compound & symmetry & system & method & mean atomic volume [Å^3/atom] & expt. \\
\hline
LiGaO2 & P63/mmc, No. 194 & - & r²SCAN & 10.7 & LiGaO2 (Pna21): volume = 10.75 Å³/atom (diffraction) \\
TaNb & P4/nmm & - & r²SCAN & 18.1 & - \\
LaScO3 & P3m1 & - & PBE & 14.2 & LaScO3 (Pnma): volume = 13.31 Å³/atom (diffraction) \\
ZnSiP2 & Fdd2 & - & PET-MAD-S 1.6 (machine-learned potential) & 18.9 & - \\
Ta2NbN3 & P-6m2, No. 187 & - & PBEsol & 10.7 & - \\
ordered Si0.5Ge0.5 & P-3m1, No. 164 & - & PET-MAD-S 1.6 (machine-learned potential) & 21.4 & - \\
MoSTe & R3m, No. 160 & - & PBE+D3(BJ) & 20.1 & - \\
InGaAl2P3As & Amm2, No. 38 & Amm2 ordering, 50% unlike pairs & GFN1-xTB (tight binding) & 22.8 & - \\
NiAg & Pm-3m, No. 221 & - & PBEsol & 13.4 & - \\
Li5TaO5 & C2/m, No. 12 & - & r²SCAN & 9.6 & - \\
IrCo5 & Cmmm, No. 65 & - & MACE-MPA-0 (machine-learned potential) & 11.7 & - \\
HgCd3S2Se2 & Pmm2, No. 25 & - & PBEsol & 26.7 & - \\
Ti2ZrC3 & P-3m1, No. 164 & - & PBE & 11.1 & - \\
IrCo2NiAl4 & Pmmm, No. 47 & (001) in-plane biaxial strain of -0.75% & PBEsol & 12.0 & - \\
Ni3AgZn4 & Cmmm, No. 65 & - & PET-OMat-S (machine-learned potential) & 13.0 & - \\
MnNiH4 & P4/mmm, No. 123 & - & vdW-DF2 & 6.5 & - \\
BaNi2As2 & C2/m & -0.8% biaxial strain in the (001) plane & PBEsol & 19.1 & - \\
AuCuSn8 & C222, No. 21 & (100) in-plane biaxial strain of -1.2% & PBE & 25.1 & - \\
CoNi2Cu2 & R3m, No. 160 & (0001) in-plane biaxial strain of +0.5% & SevenNet-l3i5 (machine-learned potential) & 11.4 & - \\
MnP-type NiSi & Pnma, No. 62 & - & PBEsol & 11.8 & volume = 12.10 Å³/atom (diffraction) \\
ordered GaP0.5As0.5 & Pm, No. 6 & Pm ordering, 44% unlike pairs & GFN1-xTB (tight binding) & 23.2 & - \\
BiSbO4 & P-4m2, No. 115 & - & PBE & 13.3 & BiSbO4 (C2/c): volume = 12.86 Å³/atom (293 K, diffraction) \\
LuYSc2O6 & P4/mmm & - & PBE & 12.7 & - \\
ZrNbCN & P4/mmm & +0.5% biaxial strain in the (001) plane & PET-OMat-S (machine-learned potential) & 12.0 & - \\